Simulation summary

At the rev-vdW-DF2 level, Al2TeSe [P6_3mc] shows a B_0 of 27 GPa.
At the vdW-DF2 level, PbSiO3 [Pm-3m] (fixed PbGeO3 cell) shows a B_0 of 68 GPa. As measured, unstrained PbSiO3 (P2/c) has a bulk modulus of 52 GPa (synchrotron X-ray diffraction in a diamond anvil cell with helium).
At the DFT-PBEsol level, B1 CrN (remark: not the ground state) shows a B_0 of 202 GPa. Experimentally, it has a bulk modulus of 257 GPa (powder, 300 K, synchrotron X-ray diffraction in a large-volume press).
According to MACE-MPA-0 (machine-learned potential), MgCdZnO3 [Cm] has a B_0 of 103 GPa.
At the DFT-PBEsol level, ReZn [Pm-3m] (fixed MnZn cell) shows a B_0 of 339 GPa.
According to MACE-MPA-0 (machine-learned potential), Hf3Ta2Al3 [P6_3/mcm] has a B_0 of 138 GPa.
According to PET-MAD-S 1.6 (machine-learned potential), CdHg3S3Se [Amm2] has a B_0 of 52 GPa.
At the MACE-MPA-0 (machine-learned potential) level, Sc2YLuO6 [Pm] shows a B_0 of 147 GPa.
According to PET-OMAD-S (machine-learned potential), HfMo3N4 [P-3m1] has a B_0 of 319 GPa.
At the MACE-MPA-0 (machine-learned potential) level, GeZrO4 [Pc] shows a B_0 of 167 GPa. Measurements on GeZrO4 (I41/a) find a bulk modulus of 238 GPa (high-pressure angle-dispersive powder X-ray diffraction).
According to PET-OMat-S (machine-learned potential), Ti2Ta2VN5 [I4mm] has a B_0 of 286 GPa.
According to DFT (LDA), chalcopyrite CdSnP2 [I-42d] (fixed CdSnAs2 cell) has a B_0 of 39 GPa.
According to DFT (LDA), Al [Fm-3m] has a B_0 of 84 GPa. When it is measured, the bulk modulus is 75 GPa (adiabatic).
According to DFT-PBE, NbW [Cmmm] has a B_0 of 234 GPa.
According to PET-OMat-S (machine-learned potential), In6Al2N7Sb [Cm] has a B_0 of 97 GPa.
At the MACE-MPA-0 (machine-learned potential) level, VFe3N [Pm-3m] shows a B_0 of 202 GPa.
At the DFT-PBEsol level, MgHg4S5 [I-4m2] shows a B_0 of 59 GPa.
At the PET-OMat-S (machine-learned potential) level, AuCuCoSn [P3m1] shows a B_0 of 98 GPa.
According to SevenNet-0 (machine-learned potential), CuZn2O3 [P3m1] has a B_0 of 127 GPa.
According to PW91, wurtzite InP [P63mc] has a B_0 of 61 GPa. In experiments on InP (zincblende, F-43m), the bulk modulus is 71.1 GPa (ultrasonic).
According to SevenNet-0 (machine-learned potential), Ca3ZnSe4 [Pm-3m] has a B_0 of 52 GPa.
According to MACE-MPA-0 (machine-learned potential), Y2Ga2AlN5 [R-3m] has a B_0 of 175 GPa.
According to DFT-PBEsol, CdHg4Se5 [Imm2] has a B_0 of 52 GPa.
At the PET-OMat-S (machine-learned potential) level, Pb2Si3C5 [P3m1] shows a B_0 of 141 GPa.